Calculated properties

Ag3Au (Pmmn); DFT (PBEsol); average volume per atom: 17 Å³/atom
Pt2Pd9Cu (P4/mmm); PET-MAD-S 1.6 (machine-learned potential); single-crystal elastic constant C44: 68.46 GPa; polycrystalline Poisson's ratio ν (Hill average): 0.378
SnHgSe2 (R3m); rVV10; single-crystal elastic constant C13: 11.50 GPa; single-crystal elastic constant C33: 38.33 GPa; single-crystal elastic constant C44: 5.99 GPa; polycrystalline Poisson's ratio ν (Hill average): 0.324
ordered ZnSn0.25Ge0.25Si0.5As2 (P1); DFT (PBEsol); ΔEf: -0.1 eV atom⁻¹
Zr2PtSi2 (C2/m); HISS; D(E) averaged from about 0.4 eV below to about 0.4 eV above EF: 0.394 states/eV per atom
ZrTaN3 (Pnma), Ru_{Ta}, 1 in 8; r2SCAN meta-GGA; substitution energy E_sub: 5.4 eV
MgCu2SiS4 (I-42m); DFT (PBEsol); bulk modulus K: 84 GPa
Li2TeS3 (P21/c), (001) surface, 7.7 Å film; HSE06 hybrid DFT; calculated band gap Eg: 2.0 eV; vs measured: bulk Li2TeS3 (P21/c): band gap 1.95 eV (powder, diffuse reflectance)
FePd2Ni5 (100) (I4/mmm), 5.5 Å film; HSE06 hybrid DFT; magnetization M: 1.1 μB/atom
LiNbO3-type MgTiO3, Te_{Mg}, 1 in 8; r²SCAN+rVV10; substitution energy E_sub: 8.6 eV
In2S (10-10) (P31m), 22.8 Å film; r2SCAN meta-GGA; average nearest-neighbor distance: 2.697 Å; film thickness (nucleus to nucleus): 22.17 Å; minimum atomic pair distance r_min: 2.587 Å
Tl3In2I5 (C2/m), (100) surface, 14.0 Å film; DFT-LDA (remark: doubtful: the cells may differ in a second way, such as a distortion that only some of them made, so their differences needn't come from the stated change); IP: 5.6 eV
YFePdSi2 (I-4m2), neutral Fe_{i}, 25-atom cell; TM; D(E) averaged from about 0.4 eV below to about 0.4 eV above EF: 0.586 states/eV per atom
NiIn2 (Fm-3m); SevenNet-l3i5 (machine-learned potential); bulk modulus K: 77 GPa
CsAlTe2 (I4/mcm); r2SCAN meta-GGA; directionally averaged hole effective mass (harmonic mean): 0.615 m_e
NbGaF6 (001) (Fm-3m), 13.4 Å film; DFT (PBEsol); IP: 7.3 eV